formula & symmetry & case & method & remark & static ε$_r$ & observed \\
\hline
Na3AuSe2 & R-3c & on the lattice of Na3AuS2 & DFT-PBEsol & - & 7.8 & - \\
LiInCaS$_3$ & C2/m & - & DFT (r2SCAN) & - & 21.1 & - \\
ZnC$_4$H$_4$Se$_4$ & C2 & - & DFT (r2SCAN) & - & 5.0 & - \\
Mg$_4$SeTe$_3$ & R3m & -0.8% biaxial strain in the (0001) plane & DFT-PBEsol & - & 7.9 & - \\
LiZnSbO4 & I-4 & - & DFT-PBEsol & - & 7.0 & - \\
CaSnN2 & I-42d & - & DFT-PBEsol & doubtful & 14.3 & - \\
Mg$_2$SiGeN$_4$ & Pc & - & DFT-PBEsol & - & 9.0 & - \\
chalcopyrite-type ZnSiP$_2$ & - & at 10 GPa & DFT-PBEsol & doubtful & 12.0 & ZnSiP2 (I-42d) at ambient pressure: static permittivity = 11.2 \\
Rb$_{2}$KTeH & P4/mmm, #123 & - & r2SCAN+D3(BJ)-ATM & - & 10.2 & - \\
CdMgSi$_2$As$_4$ & I$\bar{4}$ & +1.2% uniaxial strain along [110] & DFT-PBEsol & doubtful & 14.1 & - \\
GaAlBi$_2$O$_6$ & Cm & - & DFT-PBEsol & - & 53.0 & - \\
RbKSc2S4 & P-6m2 & - & DFT (r2SCAN) & - & 13.0 & - \\
BeO$_2$ & Pa$\bar{3}$ & -1% biaxial strain in the (001) plane & DFT (r2SCAN) & - & 14.9 & - \\
Sr3Al2As3P & C2 & - & DFT (r2SCAN) & - & 15.1 & - \\
2H-SiC & P6$_3$mc & +2.4% biaxial strain in the (11-20) plane & DFT-PBEsol & - & 10.9 & unstrained SiC (phase not stated): static permittivity = 9.7 (298 K) \\
CdZnK$_2$STe$_2$ & Cm & - & DFT-PBEsol & - & 12.1 & - \\
KAg2InCl6 & R-3 & - & DFT-PBEsol & - & 6.7 & - \\
Ge$_3$Se$_4$O$_2$ & P1 & +2.4% biaxial strain in the (010) plane, other dimensions held & DFT-PBEsol & - & 13.3 & - \\
CdPbAgNaCl$_6$ & R3 & - & DFT-PBEsol & - & 11.4 & - \\
ScCsO$_2$ & P6$_3$/mmc & - & DFT (LDA) & - & 21.3 & - \\
Ta$_2$LuYO$_8$ & C2 & - & DFT (r2SCAN) & - & 19.0 & - \\
B-Ta$_2$O$_5$ & - & - & DFT-PBEsol & - & 32.5 & Ta2O5 (phase not stated): static permittivity = 25 (bulk material) \\
anticotunnite Li$_2$O & - & +2.4% biaxial strain in the (001) plane, other dimensions held & DFT-PBEsol & - & 17.9 & Li2O (Fm-3m): static permittivity = 8.06 (by infrared reflectivity, on a single crystal) \\
Mg$_3$Se$_2$Te & I$\bar{4}$m2 & - & DFT-PBEsol & - & 7.6 & - \\